First-principles data

crystal  symmetry  case  experiment  theory  remark  result
Bi2InS6Sb  -  nanosheet  -  r2SCAN meta-GGA  -  m_e* 0.22 mₑ
SSe2Te3Zn6  P3m1, No. 156  -  -  PET-OMat-S (machine-learned potential)  -  lowest zone-center optical phonon frequency (negative if imaginary) 27.61 cm^-1
AgFeO6Si2  C2/c, No. 15  -  -  PBE+U  -  volume per atom 11.5 A^3/atom
MnS5Zn4  P63mc, No. 186  -  -  PBE+U  -  directionally averaged hole effective mass (harmonic mean) 0.687 mₑ; largest local magnetic moment (spin contribution) 4.544 Bohr magnetons
AsCu3Se3  R3c, No. 161  -  AsCu3Se3 (phase not stated): formation enthalpy = -151.5 kJ/mol (298 K, EMF)  r2SCAN meta-GGA  -  formation energy from the elements -0.12 eV per atom
Ba3CaMg2B3O9F3  R3  -  -  DFT (PBE)  -  volume per atom 14.5 A^3/atom
BrKO4  I41/a, No. 88  -  -  DFT (PBEsol)  -  m_e* 0.84 mₑ
CNZr2  P-3m1, No. 164  -  -  DFT (PBE)  -  DOS within ~0.2 eV of E_F 0.337 states/eV per atom; Fermi-surface average of v_F 4.867 10⁵ m/s
AlAs3Ga3P  Cm, No. 8  +1.6% biaxial strain in the (010) plane  -  r2SCAN meta-GGA  -  theoretical direct band gap 1.174 eV
Cu4Nb2TaTi  P4mm, No. 99  at 8 GPa  -  LDA (VWN)  -  DOS within ~0.2 eV of E_F 0.765 states/eV per atom
Al2C4Ti3W3  P3m1, No. 156  -  -  PET-OMat-S (machine-learned potential)  -  formation energy from the elements -0.52 eV per atom
Al2LaO6Y  I-42m, No. 121  -1.2% uniaxial strain along [100]  -  DFT-LDA  -  m_e* 0.63 mₑ
Cl5In2Na3  C2/m, No. 12  on the lattice of Na3Ag2Cl5  -  DFT (PBE)  doubtful  directionally averaged hole effective mass (harmonic mean) 1.219 mₑ
lithium indium oxide  P4/mmm, No. 123  at 15 GPa  -  rev-vdW-DF2  -  cell parameter a 3.674 Å; unit-cell edge length c 2.822 Å; density ρ 6.704 g/cm³; ⟨d_NN⟩ 1.957 Å; minimum first-shell coordination distance d_min of Li 1.837 Å; maximum first-shell Li–neighbour separation r_max 1.837 Å
BaBiSr  I4/mmm, No. 139  +2% biaxial strain in the (001) plane, other dimensions held  -  SevenNet-0 (machine-learned potential)  -  strain energy 3.260 meV atom⁻¹; average of the two in-plane principal stresses (tension taken as positive) 0.579 GPa
Al2GaInO6  P-3m1, No. 164  -  -  HSE06 hybrid DFT  -  theoretical VBM–CBM gap 4.41 eV
B20 CoSi  P213  +0.5% biaxial strain in the (001) plane  -  DFT (PBE)  -  volume per atom 10.9 A^3/atom
B2 nickel monosilicide  -  -  NiSi (B31 (MnP type), Pnma): density = 5.86 g/cm³  DFT (PBEsol)  -  density ρ 6.527 g/cm³; ⟨d_NN⟩ 2.429 Å; cell parameter a 2.805 Å; minimum nearest-neighbour distance for Ni 2.429 Å
HgGeSb2  R3m  -  -  MACE-MPA-0 (machine-learned potential)  -  Voigt–Reuss–Hill shear modulus 9.75 GPa; VRH-averaged elastic modulus E 27.12 GPa; elastic stiffness coefficient c11 59.86 GPa; elastic stiffness coefficient c12 38.64 GPa; elastic stiffness coefficient c13 30.92 GPa; elastic stiffness coefficient c33 53.91 GPa
Ag3Bi2In3  Pm, No. 6  +1% biaxial strain in the (001) plane  -  DFT (PBEsol)  -  DOS within ~0.2 eV of E_F 0.399 states/eV per atom; strain energy -0.020 meV atom⁻¹; average of the two in-plane principal stresses (tension taken as positive) -0.255 GPa
CaIn2Li  F-43m, No. 216  -  -  DFT (PBEsol)  without LO-TO splitting  highest optical phonon frequency at Γ 266 cm^-1
ordered Cd0.2Zn0.8Se  I-4m2, No. 119  +2.4% biaxial strain in the (001) plane  Cd0.2Zn0.8Se (alloy, zincblende, F-43m): band gap = 2.37 eV (film, 300 K, spectroscopic ellipsometry)  HSEsol  -  theoretical VBM–CBM gap 1.73 eV
scandium niobate  Cmmm, No. 65  -  -  SevenNet-l3i5 (machine-learned potential)  -  bulk modulus B_0 186 GPa
AgLi3Ni3O8  R-3m, No. 166  +3% biaxial strain in the (0001) plane  -  SevenNet-l3i5 (machine-learned potential)  -  volume per atom 10.3 A^3/atom